First-principles data

When Pb2CdTe3 in P-3m1 is calculated with MACE-MPA-0 (machine-learned potential), the elastic tensor component C<sub>44</sub> is 18.71 GPa, the polycrystalline Poisson's ratio ν (Hill average) is 0.333, the longitudinal wave speed c<sub>L</sub> in a polycrystal is 2.847 km s⁻¹, the polycrystalline shear wave velocity is 1.426 km s⁻¹ and the Θ<sub>D</sub> (elastic) is 148.4 K.
We ran Stillinger-Weber (force field) on trigonal Cd<sub>2</sub>ZnTe<sub>3</sub> in No. 156 and found that its elastic tensor component C<sub>44</sub> is 16.84 GPa, its polycrystalline Poisson's ratio ν (Hill average) is 0.312, its longitudinal wave speed c<sub>L</sub> in a polycrystal is 3.551 km s⁻¹, its polycrystalline shear wave velocity is 1.857 km s⁻¹ and its Θ<sub>D</sub> (elastic) is 195.0 K.
When trigonal MnNi<sub>2</sub> in No. 164 is calculated with MEAM (force field), the elastic tensor component C<sub>44</sub> is 60.29 GPa, the polycrystalline Poisson's ratio ν (Hill average) is 0.315, the longitudinal wave speed c<sub>L</sub> in a polycrystal is 5.562 km s⁻¹, the polycrystalline shear wave velocity is 2.888 km s⁻¹ and the Θ<sub>D</sub> (elastic) is 427.0 K.
When tetragonal Co<sub>2</sub>FeMg in No. 123 is calculated with EAM (force field) (remark: doubtful: it relaxed to a cell whose proportions differ from the given one's by over 8%), the elastic tensor component C<sub>44</sub> is 67.05 GPa, the polycrystalline Poisson's ratio ν (Hill average) is 0.355, the longitudinal wave speed c<sub>L</sub> in a polycrystal is 5.226 km s⁻¹, the polycrystalline shear wave velocity is 2.480 km s⁻¹ and the Θ<sub>D</sub> (elastic) is 345.0 K.
We ran PET-OMat-S (machine-learned potential) on trigonal GaB<sub>5</sub>N<sub>5</sub>P in No. 156 and found that its elastic tensor component C<sub>44</sub> is 181.0 GPa, its polycrystalline Poisson's ratio ν (Hill average) is 0.202, its calculated Vickers hardness (empirical relation) is 28.73 GPa, its longitudinal wave speed c<sub>L</sub> in a polycrystal is 11.24 km s⁻¹, its polycrystalline shear wave velocity is 6.875 km s⁻¹ and its Θ<sub>D</sub> (elastic) is 1143 K.
When trigonal Al<sub>3</sub>Sb<sub>2</sub>As in No. 156 is calculated with PET-MAD-S 1.6 (machine-learned potential), the elastic tensor component C<sub>44</sub> is 28.80 GPa.
We ran r2SCAN+rVV10 on ceria (cerium(IV) oxide) in No. 225 and found that its elastic tensor component C<sub>44</sub> is 59.33 GPa, its polycrystalline Poisson's ratio ν (Hill average) is 0.319, its longitudinal wave speed c<sub>L</sub> in a polycrystal is 6.522 km s⁻¹, its polycrystalline shear wave velocity is 3.363 km s⁻¹ and its Θ<sub>D</sub> (elastic) is 473.4 K. When it is measured, the C44 is 60 GPa (Brillouin scattering), the Poisson's ratio is 0.3 (fluorite), the longitudinal speed of sound is 6.357 km/s (cubic fluorite, ceramic, ultrasonic time of flight in Paris-Edinburgh press), the transverse speed of sound is 3.39 km/s (cubic fluorite, ceramic, ultrasonic time of flight in Paris-Edinburgh press) and the Debye temperature is 455 K (polycrystal, calorimetric, T^3 term of the heat capacity below 10 K).
When trigonal CdZn<sub>5</sub>S<sub>6</sub> in No. 156 is calculated with PET-OMAD-S (machine-learned potential), the elastic tensor component C<sub>44</sub> is 24.79 GPa.
When trigonal Cd<sub>6</sub>S<sub>3</sub>Se<sub>2</sub>Te in No. 156 is calculated with Stillinger-Weber (force field), the elastic tensor component C<sub>44</sub> is 30.16 GPa.
When FePd in P63/mmc is calculated with MACE-MPA-0 (machine-learned potential), the elastic tensor component C<sub>44</sub> is 53.16 GPa.
When tetragonal Cs<sub>2</sub>InGaSe<sub>4</sub> in No. 121 is calculated with MACE-MPA-0 (machine-learned potential), the elastic tensor component C<sub>44</sub> is 6.20 GPa, the polycrystalline Poisson's ratio ν (Hill average) is 0.281, the longitudinal wave speed c<sub>L</sub> in a polycrystal is 2.675 km s⁻¹, the polycrystalline shear wave velocity is 1.476 km s⁻¹ and the Θ<sub>D</sub> (elastic) is 150.4 K.
When NaGe5 in P-421m is calculated with PET-OMat-S (machine-learned potential), the elastic tensor component C<sub>44</sub> is 21.75 GPa, the polycrystalline Poisson's ratio ν (Hill average) is 0.250, the longitudinal wave speed c<sub>L</sub> in a polycrystal is 4.103 km s⁻¹, the polycrystalline shear wave velocity is 2.368 km s⁻¹ and the Θ<sub>D</sub> (elastic) is 280.8 K.
When ZrSiSe in P4/nmm (on the lattice of ZrSiTe) is calculated with MACE-MPA-0+D3(BJ) (machine-learned potential), the elastic tensor component C<sub>44</sub> is 65.07 GPa and the polycrystalline Poisson's ratio ν (Hill average) is 0.144.
When rutile stannic oxide in No. 136 is calculated with rigid-ion Morse (force field), the elastic tensor component C<sub>44</sub> is 125.5 GPa, the polycrystalline Poisson's ratio ν (Hill average) is 0.269, the longitudinal wave speed c<sub>L</sub> in a polycrystal is 7.277 km s⁻¹, the polycrystalline shear wave velocity is 4.091 km s⁻¹ and the Θ<sub>D</sub> (elastic) is 592.5 K. In the lab, SnO2 (P42/mnm) shows a C44 of 103.1 GPa (single crystal, 300 K), a Poisson's ratio of 0.29 (single crystal, Voigt-Reuss-Hill average of ultrasonic elastic constants), a longitudinal speed of sound of 7.046 km/s (single crystal, Voigt-Reuss-Hill average of ultrasonic elastic constants), a transverse speed of sound of 3.75 km/s (rutile, polycrystal) and a Debye temperature of 570 K.
We ran PBEsol on fcc copper and found that its elastic tensor component C<sub>44</sub> is 92.39 GPa, its polycrystalline Poisson's ratio ν (Hill average) is 0.341, its longitudinal wave speed c<sub>L</sub> in a polycrystal is 5.128 km s⁻¹, its polycrystalline shear wave velocity is 2.517 km s⁻¹ and its Θ<sub>D</sub> (elastic) is 374.6 K. Experiment gives it a C44 of 75 GPa (single crystal, 300 K), a Poisson's ratio of 0.35 (fcc, 293 K), a longitudinal speed of sound of 5 km/s (298 K), a transverse speed of sound of 2.27 km/s (298 K, rolled) and a Debye temperature of 343 K (fcc).
When rhombohedral YbPbTe<sub>2</sub> in No. 166 is calculated with SevenNet-0 (machine-learned potential), the elastic tensor component C<sub>44</sub> is 25.66 GPa.
We ran SevenNet-l3i5+D3(BJ) (machine-learned potential) on trigonal HfSn<sub>3</sub>S<sub>2</sub>Se<sub>6</sub> in No. 156 and found that its elastic tensor component C<sub>44</sub> is 9.75 GPa and its polycrystalline Poisson's ratio ν (Hill average) is 0.277.
When trigonal Zn<sub>5</sub>HgS<sub>3</sub>Te<sub>3</sub> in No. 156 is calculated with Stillinger-Weber (force field), the elastic tensor component C<sub>44</sub> is 25.78 GPa, the polycrystalline Poisson's ratio ν (Hill average) is 0.331, the longitudinal wave speed c<sub>L</sub> in a polycrystal is 4.794 km s⁻¹, the polycrystalline shear wave velocity is 2.408 km s⁻¹ and the Θ<sub>D</sub> (elastic) is 274.9 K.
When rhombohedral ordered In<sub>0.5</sub>Ga<sub>0.5</sub>S in No. 160 is calculated with MACE-MPA-0+D3(BJ) (machine-learned potential), the elastic tensor component C<sub>44</sub> is 15.69 GPa and the polycrystalline Poisson's ratio ν (Hill average) is 0.234.
When trigonal CaMg<sub>2</sub>Bi<sub>2</sub> in No. 164 (on the lattice of CaMg2Sb2) is calculated with PET-OMat-S (machine-learned potential), the elastic tensor component C<sub>44</sub> is 24.86 GPa, the polycrystalline Poisson's ratio ν (Hill average) is 0.288, the longitudinal wave speed c<sub>L</sub> in a polycrystal is 3.568 km s⁻¹, the polycrystalline shear wave velocity is 1.948 km s⁻¹ and the Θ<sub>D</sub> (elastic) is 210.8 K.
When trigonal Al<sub>6</sub>PAs<sub>3</sub>Sb<sub>2</sub> in No. 156 is calculated with PET-OMat-S (machine-learned potential), the elastic tensor component C<sub>44</sub> is 27.90 GPa, the polycrystalline Poisson's ratio ν (Hill average) is 0.266, the calculated Vickers hardness (empirical relation) is 5.039 GPa, the longitudinal wave speed c<sub>L</sub> in a polycrystal is 5.368 km s⁻¹, the polycrystalline shear wave velocity is 3.030 km s⁻¹ and the Θ<sub>D</sub> (elastic) is 342.4 K.
When trigonal Pd<sub>3</sub>In<sub>5</sub>Al in No. 156 is calculated with MACE-MPA-0 (machine-learned potential), the elastic tensor component C<sub>44</sub> is 18.34 GPa.
We ran SevenNet-0 (machine-learned potential) on trigonal copper(I) gallium oxide (CuGaO<sub>2</sub>) in No. 156 and found that its elastic tensor component C<sub>44</sub> is 12.51 GPa.
When rhombohedral In<sub>2</sub>Ga<sub>2</sub>AsSb<sub>3</sub> in No. 160 is calculated with PET-OMAD-S (machine-learned potential), the elastic tensor component C<sub>44</sub> is 19.65 GPa, the polycrystalline Poisson's ratio ν (Hill average) is 0.294, the calculated Vickers hardness (empirical relation) is 3.302 GPa, the longitudinal wave speed c<sub>L</sub> in a polycrystal is 3.661 km s⁻¹, the polycrystalline shear wave velocity is 1.978 km s⁻¹ and the Θ<sub>D</sub> (elastic) is 211.4 K.